Within PET-OMat-S (machine-learned potential), Mg7Se5Te2 (#160) (+2% uniaxial strain parallel to [11-20]) is found to have an average volume per atom of 29.2 A^3/atom.
ScP (#187) (-1.5% uniaxial strain parallel to [11-20]) was studied in DFT-r2SCAN, where its average volume per atom equals 19.5 A^3/atom. In the lab, unstrained ScP (Fm-3m) shows a volume of 18.74 Å³/atom (diffraction).
tetragonal Mo5Si3 (+1.5% uniaxial strain parallel to [110]) was studied in MGGAC, where its D(E) averaged from about 0.4 eV below to about 0.4 eV above E_F equals 0.613 states/eV per atom.
Within DFT-r2SCAN, Mn3Zn11 (#71) is found to have a D(E) averaged from about 0.4 eV below to about 0.4 eV above E_F of 0.344 states/eV per atom, a spin polarization around the Fermi energy of -33.80 % and a largest atomic spin magnetic moment of 3.898 μB.
Sc4LiCu2Zn (#166) was studied in PET-MAD-S 1.6 (machine-learned potential), where its elastic tensor component C44 equals 37.62 GPa, its isotropic Poisson ratio (VRH) equals 0.278, its longitudinal acoustic velocity (polycrystalline average) equals 5.495 km/s, its aggregate shear-wave velocity V_S equals 3.049 km/s and its Debye temperature from elastic constants equals 387.6 K.
Within DFT-PBEsol, Fe2Si (#164) is found to have a ΔH_f of -0.48 eV per atom. Experimentally, Fe2Si (phase not stated) has a formation enthalpy of -77.9 kJ/mol, or -0.269 eV/atom.
Within SevenNet-l3i5+D3(BJ) (machine-learned potential), GaB4As3PSb (P1) (-2% biaxial strain in the (100) plane) is found to have an average volume per atom of 14.8 A^3/atom.
Within DFT-HSE06, zircon (ZrSiO4) is found to have an elastic tensor component C33 of 492.2 GPa, an elastic tensor component C44 of 111.1 GPa, an isotropic Poisson ratio (VRH) of 0.296, a longitudinal acoustic velocity (polycrystalline average) of 8.941 km/s, an aggregate shear-wave velocity V_S of 4.812 km/s and a Debye temperature from elastic constants of 721.6 K. When it is measured, the C33 is 489.6 GPa (zircon), the C44 is 113.6 GPa (ultrasonic pulse superposition and phase comparison), the Poisson's ratio is 0.25 (zircon, 298 K), the longitudinal speed of sound is 8.935 km/s (zircon, single crystal, 298 K, Hill average from single-crystal elastic constants, ultrasonic pulse), the transverse speed of sound is 4.828 km/s (zircon, single crystal, 298 K, Hill average from single-crystal elastic constants, ultrasonic pulse) and the Debye temperature is 725 K (zircon, derived from elastic constants).
VZr5C6 (#12) (using the HfZr5C6 cell parameters) was studied in DFT-PBEsol, where its D(E) averaged from about 0.4 eV below to about 0.4 eV above E_F equals 0.299 states/eV per atom.
Within PET-OMat-S (machine-learned potential), Ba2Ir3O8 (#12) is found to have an average volume per atom of 15.6 A^3/atom.
Within SevenNet-l3i5 (machine-learned potential), Sc2O (#164) is found to have a Voigt–Reuss–Hill shear modulus of 64.28 GPa, a VRH Young's modulus of 160.2 GPa, an elastic tensor component C11 of 206.5 GPa, an elastic tensor component C12 of 76.47 GPa, an elastic tensor component C13 of 48.38 GPa and an elastic tensor component C33 of 191.1 GPa.
Within DFT-PBEsol, Cu4Mg2SiGeS8 (#38) is found to have an effective mass of electrons of 0.24 m_e.